Simulation summary

[SevenNet-l3i5 (machine-learned potential)] Co-Ni-Al compound Co₃Ni₅Al₄ in P3m1: lowest optical phonon at the zone centre (negative if imaginary) = 76.14 cm⁻¹
[MACE-MPA-0 (machine-learned potential)] PdNi₃B₂ (palladium nickel boride) in Fmm2, -1% [100] uniaxial strain: volume = 10 Å³/atom
[MACE-MPA-0 (machine-learned potential)] Cu₂CaGeTe₄ in Aem2: shear modulus (Hill average) = 13.95 GPa, Young's modulus (Hill average) = 35.97 GPa, highest zone-centre vibration of the computed cell = 209.4 cm⁻¹, energy relative to the I-42m order = 17.25 meV/atom, Poisson's ratio (Hill average) = 0.290, longitudinal speed of sound in a polycrystal = 2.990 km/s
[GGA-PBEsol] CdSn₂HgSe₄ (cadmium tin mercury selenide) in P2/m, at the lattice parameters of MgSn₂HgSe₄: density of states within about 0.2 eV of the Fermi level = 0.274 states/eV per atom
[GGA-PBEsol] MoSiGe in P3₂12, ε_biax = -1.5% in the (112̄0) plane: volume = 14 Å³/atom
[r²SCAN] LuVPO in Pmma, ε_biax = +2% in the (100) plane: volume = 17 Å³/atom
[HSE06+D3] O2IF in Cc (remark: doubtful: two programs disagree under rev-vdW-DF2): computed smallest direct gap = 4.449 eV
[HSE] In₂CuGeO₅ in P3m1 (remark: doubtful: it includes the strain energy of another functional's geometry): energy of formation = -0.9 eV/atom
[r²SCAN] Ti₄PbC₂Se in P6̄m2: density of states within about 0.2 eV of the Fermi level = 0.449 states/eV per atom
[PET-OMat-S (machine-learned potential)] Ta-Nb-Pt compound Ta₃Nb₃Pt₂ in Pmm2: bulk modulus = 200 GPa
[HSE] Ca2PbBiO6 in R3: density of states within about 0.2 eV of the Fermi level = 0.144 states/eV per atom
[GAM] D019 Fe₃Ga, ε_biax = +1.5% in the (0001) plane: computed band gap = 0.0 eV
[r²SCAN] Mg₃Y₃RhCuZn in P6̄2m: energy of formation = -0.4 eV/atom
[r²SCAN] Zn₄Be₃Se₃Te₄ in R3m: mean electron mass = 0.17 m_e
[GGA-PBEsol] Li-V-Pt-Zn compound LiVPtZn in F4̄3m: volume = 13 Å³/atom
[HSE06+BSE] Ge₄OF₆ in R3: binding energy of the lowest direct exciton = 1.263 eV, energy of the lowest bright exciton = 3.968 eV, refractive index at 589 nm with excitons = 1.945
[GW (G0W0@HSE06)] AgAl₃In₂Se₈ (silver aluminum indium selenide) in P4̄: computed band gap = 2.1 eV
[SCAN] ScAlCl₆ (scandium aluminum chloride), 2D sheet: computed smallest direct gap = 4.403 eV
[r²SCAN] distorted 1T-NbTe₂, ε_biax = +3% in the (010) plane: volume = 29 Å³/atom; vs experiment: unstrained NbTe2 (C2/m): volume = 26.20 Å³/atom (diffraction)
[GGA-PBEsol] Zr-Mn-Pt compound ZrMnPt₂ in P4/mmm, at the lattice parameters of ZrMnRh₂: mean distance to the nearest neighbour = 2.722 Å, mean distance from the Pt site to its 12 nearest neighbours = 2.792 Å
[HSE] BaSr₂MgAs₂O in I4mm: computed smallest direct gap = 1.735 eV, hole mass (harmonic mean over directions) = 0.397 m_e
[HSE] Hf₄SiC₃ in P6₃/mmc (remark: doubtful): density of states within about 0.4 eV of the Fermi level = 0.166 states/eV per atom
[r²SCAN] KRhBr₆ (potassium rhodium bromide) in R3̄: density = 4.569 g/cm³, mean distance to the nearest neighbour = 2.603 Å, lattice constant a = 9.406 Å, lattice constant c = 8.841 Å, mean distance from the Br site to its first shell of neighbours = 2.468 Å
[GGA-PBEsol] ScMnCl₅ (scandium manganese chloride) in C2/c (remark: without LO-TO splitting): top optical phonon = 340 cm-1